Simulation summary

With GGA-PBEsol, we obtain for monoclinic ordered W0.5Mo0.5GeSi (Cm, no. 8) a lattice constant a of 8.006 Å, a lattice constant b of 4.601 Å, a lattice constant c of 9.201 Å, a density of 9.430 g/cm³, a mean distance to the nearest neighbour of 2.614 Å and a β of the conventional cell of 90.01 °.

Calculations on HfNb2TiO8 (Pm) (-2.4% uniaxial strain along [100]) with r²SCAN yield a lattice constant a of 4.684 Å, a lattice constant b of 3.049 Å, a lattice constant c of 9.729 Å, a density of 6.455 g/cm³, a mean distance to the nearest neighbour of 1.991 Å and a shortest distance from Ti to its first shell of neighbours of 1.946 Å.

With GGA-PBEsol, we obtain for tetragonal CuPr2O4 (I4/mmm, no. 139) a lattice constant a of 3.910 Å, a lattice constant c of 11.71 Å, a density of 7.594 g/cm³, a mean distance to the nearest neighbour of 2.158 Å, a shortest distance from Pr to its first shell of neighbours of 2.310 Å and a longest distance from Pr to its first shell of neighbours of 2.589 Å. In the lab, it shows a = 3.962, c = 12.236 Å (293 K, neutron powder diffraction).

Calculations on cubic Ni21Gd2C6 (Fm-3m, no. 225) with PBE+U yield a lattice constant a of 10.59 Å.